Computed values

KSnFI2 (P21/m) was studied in hybrid DFT (HSE06), where its calculated minimum direct band gap equals 3.253 eV.
Hf3O (R-3c) was studied in rev-vdW-DF2, where its cell volume per atom equals 17 Å3/atom.
CrNbC2 (No. 123) was studied in DFT (r2SCAN) (remark: doubtful), where its ΔE_mix vs. Fm-3m NbC and Fm-3m CrC equals 35.58 meV per atom.
In experiments on WCdBa2O6 (Fm-3m), the highest zone-centre phonon is 845 cm⁻¹ (powder, Raman). Within DFT-PBEsol, double perovskite WCdBa2O6 (remark: without LO-TO splitting) is found to have a highest phonon wavenumber at q = 0 (without LO–TO splitting) of 835 cm^-1.
Ga4In2P3Sb3 (No. 156) was studied in TPSS (remark: doubtful: it includes the strain energy of another functional's geometry), where its E_f equals -0.2 eV atom⁻¹.
Hf2LiN3 (No. 164) was studied in DFT (r2SCAN), where its average κ_L at 300 K equals 14.47 W/m-K, its κ_lat ⊥ c at 300 K equals 18.51 W/m-K, its c-axis lattice thermal conductivity at 300 K equals 6.404 W/m-K and its mean κ_lat of the monoisotopic crystal at T = 300 K equals 14.59 W/m-K.
Within hybrid DFT (HSE06), Cu3Si2 (No. 166) (remark: without LO-TO splitting) is found to have a highest phonon wavenumber at q = 0 (without LO–TO splitting) of 322 cm^-1.
Within hybrid DFT (HSE06), MgCd3Hg2S6 (P3m1) (+1.6% uniaxial strain along [11-20]) is found to have a lattice constant a of 4.148 Å, a lattice parameter c of 20.14 Å, a calculated density of 5.223 g/cm3, an average nearest-neighbour interatomic distance of 2.529 Å, a minimum first-shell coordination distance d_min of Mg of 2.456 Å and a maximum first-shell Mg–neighbour separation r_max of 2.507 Å.
CuGaCl4 (I-4) (-1% biaxial strain in the (001) plane) was studied in hybrid DFT (HSE06), where its calculated minimum direct band gap equals 3.890 eV.
Ni2In-type CoMnGe was studied in DFT (LDA), where its cell volume per atom equals 11 Å3/atom.
Within r2SCAN+SOC, BiSc4Sb3S4 (No. 107) is found to have a cell volume per atom of 23 Å3/atom.
Ni4SnZr (No. 216) (at 2.5 GPa) was studied in PET-OMat-S (machine-learned potential), where its wavenumber of the lowest-lying optical phonon at the Brillouin zone centre (negative if imaginary) equals 37.15 cm^-1.